First-principles data

Measurements on PdCo (phase not stated) find an ordered moment of 0.35 μB (for Pd, neutron diffraction). Measurements on PdCo (phase not stated) find an ordered moment of 2 μB (for Co, neutron diffraction). With r²SCAN, we obtain for PdCo (space group Cmcm) a site moments (Co) of 2.20 μB and a site moments (Pd) of 0.32 μB. With r²SCAN, we obtain for Y3LaO6 (space group Ia-3) a gap slope with pressure of 28.3 meV/GPa, a calculated gap slope with log volume of -4.04 eV, a calculated least direct gap slope with log volume of -4.25 eV and a hydrostatic bulk modulus of 143 GPa. With r2SCAN+U shifted to the HSE06 gap, we obtain for AmFeMnBiO6 (space group P21) a refractive index at long wavelengths of 2.60, an electronic permittivity of 6.74, a refractive index at 589 nm of 2.96, a birefringence at long wavelengths of 0.018, a birefringence at 589 nm of 0.136 and an onset of direct absorption at 1 per μm of 2.17 eV. As measured, Zr3Cd3AgF20 (P63/m) has a volume of 14.71 Å³/atom (diffraction). Calculations on Zr3Cd3AgF20 (space group P63/m) with r²SCAN yield a volume of 15.0 Å³/atom. Calculations on NiSc3C4 (space group Immm) with r²SCAN yield an interband ε2 (3 eV) of 9.3 and an interband ε2 (5 eV) of 6.9. With r2SCAN+U shifted to the HSE06 gap, we obtain for V4Al2O9 (space group C2/c) a refractive index at 589 nm (at 5° from a) of 2.22, a refractive index at 589 nm (nearly perpendicular to the ab plane) of 2.37 and a refractive index at 589 nm (along b) of 2.57. With r2SCAN+rVV10, we obtain for In2BiSbTe4 (space group P2/m) a shear modulus of 24.9 GPa, a Young's modulus of 61.4 GPa, a Poisson ratio of 0.24, a density of 6.93 g/cm³, a hydrostatic bulk modulus of 38.3 GPa and a universal anisotropy index of 3.4. Calculations on CaSr2Ba8 (space group C2/m) with r²SCAN yield a bulk modulus of 9 GPa. Calculations on SrAs2O6 (space group C2/c) with r²SCAN yield a field gradient Vzz (Sr) of 4.63 ×10²¹ V/m², a field gradient's asymmetry (Sr) of 0.20, a quadrupole coupling size (Sr) of 34.1 MHz and a highest NQR line (Sr) of 5.67 MHz. Calculations on Cs2NaTlCl4 (space group P2/m) with r2SCAN+rVV10 yield an energy above hull of 74 meV/atom, a cohesive energy of 3.22 eV/atom, a density of 3.92 g/cm³ and a formation energy with spin-orbit coupling of -1.915 eV/atom. With r²SCAN, we obtain for Zn3AuPt2Zr3 (space group P-62m) an absorption of a small sphere in water (400 to 700 nm) of 14 μm²/μm³ and an absorption of a small sphere in water (700 to 1350 nm) of 4.9 μm²/μm³. Calculations on PuY2K3Se6 (space group C2/m) with r2SCAN+rVV10 yield a calculated band gap of 0.99 eV. Calculations on Hf4GeC3 (space group P63/mmc) with r²SCAN yield a field gradient Vzz (Ge) of -19.6 ×10²¹ V/m², a field gradient's asymmetry (Ge) of 0.00, a quadrupole coupling size (Ge) of 92.7 MHz and a highest NQR line (Ge) of 15.4 MHz. Calculations on BaBiO4B (space group Pnma) with r²SCAN yield a mean Bader charge (Ba) of 1.65 e, a mean Bader charge (Bi) of 1.79 e, a mean Bader charge (B) of 2.39 e and a mean Bader charge (O) of -1.46 e. Calculations on BaAl2S4 (space group Cccm) with r2SCAN+rVV10 yield a bulk over shear modulus of 1.76, a longitudinal sound speed of 4.76 km/s, a transverse sound speed of 2.71 km/s, a mean sound speed of 3.01 km/s, a Debye temperature of 306 K and a minimum lattice thermal conductivity of 0.66 W/(m K). Calculations on MnIBr (space group P21/c) with HSE06 yield a calculated band gap of 3.58 eV.